Formula & Space group & System & lab value & Method & Remark & Result \\
\hline
terbium tetraboride & P4/mbm & - & - & rev-vdW-DF2 & - & elastic tensor component C33 441 GPa; elastic tensor component C44 117 GPa; elastic tensor component C66 134 GPa \\
yttrium hexaboride & Pm-3m & - & - & SCAN & - & formation enthalpy -0.44 eV/atom \\
zincblende copper monochloride & F-43m & - & refractive index 2 (at 600 nm, 298 K) & HSEsol & of the electrons alone, at long wavelengths & refractive index 1.97; linear birefringence 0.000 \\
zinc-blende CdS & F-43m & - & band gap 2.5 eV (cubic, 298 K) & HSE06 & - & theoretical minimum direct band gap 2.10 eV \\
cubic Laves phase Ir2La & - & - & a = 7.688 Å (C15 Cu2Mg type) & optB88-vdW & - & a-axis length 7.745 Å \\
β-lithium metagallate & - & - & - & HSE06 & - & orientation-averaged shear modulus G 52.0 GPa; aggregate Young's modulus 132 GPa; ν_iso 0.266; elastic tensor component C11 183 GPa; elastic tensor component C12 70.1 GPa; elastic tensor component C13 53.5 GPa \\
K2Si4O9 & P63/m & - & a = 6.612, c = 9.51 Å (high-pressure phase K2SiSi3O9) & HSE06+D3 & - & a-axis length 6.554 Å; unit cell dimension c 9.488 Å \\
half-Heusler HfNiSn & F-43m & - & - & vdW-DF2 & - & formation enthalpy -0.48 eV/atom \\
demicheleite-(I) (bismuth thioiodide) & - & structure relaxed with r2SCAN+rVV10 & optical gap 1.64 eV (optical absorption) & G0W0 from HSE06 & - & theoretical bandgap 2.80 eV \\
Na3Li(SO4)2·6H2O & R3c & - & - & r2SCANh & - & formation enthalpy -1.47 eV/atom \\
Cs2TeI6 & Fm-3m & - & a = 11.691 Å (single crystal, 293 K, single-crystal X-ray diffraction) & BLYP & - & a-axis length 12.637 Å \\
LuMnO3 & P63cm & - & ordered moment 3.3 μB (for Mn, 10 K, neutron powder diffraction) & PBE+U & - & Mn spin moment 3.33 Bohr magnetons \\
langasite-type calcium tantalum gallium silicate & - & - & a = 8.108, c = 4.985 Å (single crystal, 293 K, single-crystal X-ray diffraction) & AM05 & - & a-axis length 8.119 Å; unit cell dimension c 4.981 Å \\
schreibersite (triiron phosphide) & - & - & bulk modulus 162.4 GPa (tetragonal schreibersite-type, 300 K, single-crystal and powder XRD in diamond anvil cell) & PET-OMat, Reuss's bound at 300 K, on a structure that the potential relaxed and DFT didn't & - & B_0 181 GPa \\
pyrite-type manganese ditelluride & - & - & a = 6.953 Å (C2) & MS2 & - & a-axis length 6.801 Å \\
beta-uranic oxide & P2_1 & - & band gap 2.17 eV (experimental value quoted from Idriss) & r2SCANh & - & theoretical minimum direct band gap 2.75 eV \\
titanium carbosilicide MAX phase & - & - & volume 12.06 Å³/atom (diffraction) & r2SCAN0 & - & volume 11.8 A^3/atom \\
AgTaO3 & R3c & - & - & HSE06 & - & theoretical bandgap 3.52 eV \\
γ-dinickel orthosilicate & - & - & - & r²SCAN & - & cohesive energy E_coh 5.58 eV/atom \\
Cd2Sb2Sr & P-3m1 & - & volume 30.04 Å³/atom (diffraction) & HSE06+D3 & - & volume 28.8 A^3/atom \\
BaLa2In2S7 & Pbam & - & - & vdW-DF3-opt2 & - & formation enthalpy -1.66 eV/atom \\
monoclinic dilithium carbonate & - & - & volume 9.73 Å³/atom (diffraction) & vdW-DF3-opt2 & - & volume 9.7 A^3/atom \\
PdH & Fm-3m & - & a = 4.1 Å (NaCl type, approximate value) & vdW-DF2 & - & a-axis length 4.276 Å \\
kamiokite (Fe2Mo3O8) & - & - & a = 5.775, c = 10.064 Å (hexagonal polar, 1.7 K, neutron powder diffraction) & LAK & - & a-axis length 5.856 Å; unit cell dimension c 9.873 Å \\